## Hf₄AlAs in No. 97
r²SCAN results
lightness in the CIE L*a*b* color space: 75
CIE a*: -1
CIELAB b* (+ yellow, − blue): 2
chroma (C*ab): 2

## Rb5AuSb2 in R-3m
r2SCAN+rVV10 results
first-neighbor distance r(Au–Sb): 2.65 angstrom
first-neighbor distance r(Rb–Sb): 3.63 angstrom
first-neighbor distance r(Rb–Au): 3.65 angstrom
dNN(Rb–Rb): 3.83 angstrom

## C₁₀H₁₆Cu₃N₁₀Zn in No. 2
r2SCAN+rVV10 results
pressure derivative of the band gap: -86.5 meV/GPa
calculated ∂Eg/∂(ln V): 1.57 eV
modulus of hydrostatic compression: 18.1 GPa

## ZnPd2PtO6 in Cmmm
r²SCAN results
cell volume per atom: 11 Å3/atom

## Sr₂ZnGaN in No. 11
r²SCAN results
mean atoms-in-molecules (AIM) charge on Sr: 1.39 e
mean atoms-in-molecules (AIM) charge on Zn: -0.05 e
mean atoms-in-molecules (AIM) charge on Ga: -0.92 e
mean atoms-in-molecules (AIM) charge on N: -1.80 e

## CaPt₂Al₅ in No. 71
r²SCAN results
density of states at the Fermi level: 0.27 per eV per atom

## SrHf(PO₄)₂ in No. 15
HSE06 results
calculated energy band gap: 7.0 eV

## BaP2TeS8 in R-3
r²SCAN results
electron eff. mass (ab plane): 0.88 m_0
electron effective mass along the c axis: 2.4 m_0

## SrRuO₃ in No. 20
r²SCAN results
volume dependence of the magnetic moment, ∂ln m/∂ln V: 3.56
modulus of hydrostatic compression: 116 GPa
measured: SrRuO3 (orthorhombic perovskite, Pnma): bulk modulus = 192 GPa (powder, 300 K, high-pressure XRD equation of state)

## Ca₂Rh₃AuSn₄ in No. 115
r²SCAN results
D(EF) with spin-orbit interaction: 0.58 per eV per atom

## C₇H₉Cl₃GaN in No. 2
r2SCAN+rVV10 results
unsigned quadrupole coupling constant (QCC) of Ga: 4.22 MHz
frequency of the uppermost Ga NQR line: 2.15 MHz

## BaBiSbO₆ in No. 163
r2SCAN shifted to the HSE06 gap results
photon energy at which the direct absorption coefficient reaches 1 μm⁻¹: 3.80 eV
calculated onset energy in excess of the band gap Eg: 0.44 eV
photon energy at which the direct absorption coefficient reaches 10 μm⁻¹: 4.12 eV
direct contribution to the absorption coefficient at 589 nm: 0.00 per μm
maximum theoretical PV efficiency for a 0.5-micrometer-thick absorber (direct absorption only): 0.5 %